Crystal  Symmetry  Case  Functional  Remark  Result  measured
hexagonal close-packed Al  -  -  PBE  -  DOS within ~0.4 eV of EF 0.425 states/eV per atom  -
Bi2S3  -  atomically thin sheet  r2SCAN+D3(BJ)  -  calculated energy gap 1.46 eV  -
SnPbCSi  Pm, No. 6  2/2 SL  PET-OMAD-S (machine-learned potential)  -  G_VRH 31.62 GPa; modulus of elasticity (Hill average) 82.55 GPa; Poisson's ratio (Voigt–Reuss–Hill average) 0.305; polycrystalline P-wave velocity 4.063 km/s; vt (polycrystal) 2.151 km/s; Debye characteristic temperature from elastic data 254.6 K  -
ordered Zr0.5Ti0.5Cl4  P2, No. 3  1/1 SL  LDA  -  CBM effective mass 4.18 m_0  -
L10 AgPd  -  1/1 SL  PBE  -  mass density 10.82 g/cm3; avg. NN distance rNN 2.839 Å; length of lattice vector a 2.839 Å; c lattice constant 4.080 Å; average distance between Ag and its 12 nearest neighbours 2.855 Å; average distance between Pd and its 12 nearest neighbours 2.855 Å  -
CuCo2Ge2  Pmma  -  r2SCAN  -  DOS within ~0.4 eV of EF 0.452 states/eV per atom; electron spin polarization in an energy window around EF -2.90 %; highest spin magnetic moment among all atomic sites 0.735 μB  -
ordered LiAlPI0.5Br0.5  P3m1, No. 156  2/2 SL  MACE-MPA-0 (machine-learned potential)  -  E_f -0.26 eV per atom  -
ordered In0.5Ga0.5S  -  atomically thin sheet, 180°-twisted bilayer, S-on-S stacking  PBE+D3  doubtful  valence band maximum below the vacuum level 5.80 eV  -
PdBr2  R-3m, No. 166  -  LDA  doubtful  DOS within ~0.4 eV of EF 1.216 states/eV per atom  -
ordered CoCuAl0.5In0.5  P3m1, No. 156  1/1 SL  SCAN  -  net spin moment 0.58 μB/atom  -
Sc4AlInN6  Pmmn, No. 59  2/2 SL  LDA  -  directional harmonic mean hole mass ⟨1/mh*⟩⁻¹ 0.478 m_0  -
Al3PSb2  Imm2  -  r2SCAN  doubtful  directional harmonic mean hole mass ⟨1/mh*⟩⁻¹ 0.241 m_0  -
BiSbSe2Te  -  atomically thin sheet, bilayer, 0° twist, Se atop Se  HSE06  doubtful: the result may have an error that comes from the set-up or the analysis  electron affinity 4.72 eV  -
Pd2SnPtTe4  Pm  1 + 1 superlattice  PBEsol  -  average distance between Pt and its 6 nearest neighbours 2.696 Å; average distance between Sn and its 6 nearest neighbours 2.836 Å  -
BiSbTe3  -  sheet, two layers, parallel, Te over a deeper Te  LDA  doubtful  electron affinity 4.72 eV  -
NbSeTe  -  atomically thin sheet, two monolayers stacked with a 180° twist, selenium over hollow sites  PBE+D3(BJ)  -  DOS within ~0.2 eV of EF 0.970 states/eV per atom; interlayer binding energy of the bilayer 0.659 J/m^2  -
CoNiSi4  P4/mmm, No. 123  -  PET-OMat-S (machine-learned potential)  -  E_f -0.43 eV per atom  -
ordered Hf0.5Zr0.5N  C2/m, No. 12  -  PBE  -  volume per atom 11.9 A^3/atom  -
WS2  -  sheet, two layers, turned 180°, S over a hollow  HSE06@PBE  -  calculated energy gap 1.98 eV  -
PtAu  P4/mmm  1 + 1 superlattice  EAM (force field)  doubtful: it relaxed to a cell whose proportions differ from the given one's by over 8%  volume per atom 16.0 A^3/atom  -
HfZrTi2O8  C222  -  SevenNet-l3i5+D3(BJ) (machine-learned potential)  -  volume per atom 12.9 A^3/atom  -
Co2NiPtGe2Si2  Pmm2  1 + 1 superlattice  SCAN  -  highest spin magnetic moment among all atomic sites 0.642 μB  -
HfSTe  -  sheet, two layers, turned 180°, S over Hf  PBE+D3(BJ)  doubtful  workfunction 4.64 eV  -
GaSe  -  atomically thin sheet  r2SCAN+D3(BJ)  -  electron affinity 3.62 eV  -
SnPbGeSi  Pmm2, No. 25  1/1 SL  PBEsol  -  volume per atom 29.0 A^3/atom  -
W2N  R-3m  -  r2SCAN+rVV10  -  DOS within ~0.4 eV of EF 0.530 states/eV per atom  -
HfSSe  P63mc, No. 186  -  PBE+D3(BJ)  -  mass density 7.047 g/cm3; avg. NN distance rNN 2.595 Å; length of lattice vector a 3.567 Å; c lattice constant 12.38 Å; average distance between Hf and its 6 nearest neighbours 2.620 Å  -
NbC  P-6m2  -  r2SCAN  -  volume per atom 11.6 A^3/atom  NbC (Fm-3m): volume = 11.16 Å³/atom (diffraction)
TiCrN2  P4/nmm, No. 129  4/4 SL  PBEsol  not the ground state  calculated energy gap 0.00 eV  -
La2MnCoSiGe  Pmm2, No. 25  1/1 SL  SevenNet-l3i5 (machine-learned potential)  -  G_VRH 21.33 GPa; modulus of elasticity (Hill average) 56.91 GPa; highest zone-center phonon frequency of the computed cell 313.2 cm-1  -
FeBr2  -  atomically thin sheet, two monolayers stacked with a 180° twist, bromine above deeper-lying bromine  r2SCAN+rVV10  -  workfunction 5.26 eV  -
PdPtAs4  P-1, No. 2  1/1 SL  PBE  doubtful: the k-points may have missed a band edge, or a crossing of bands  CBM effective mass 0.22 m_0  -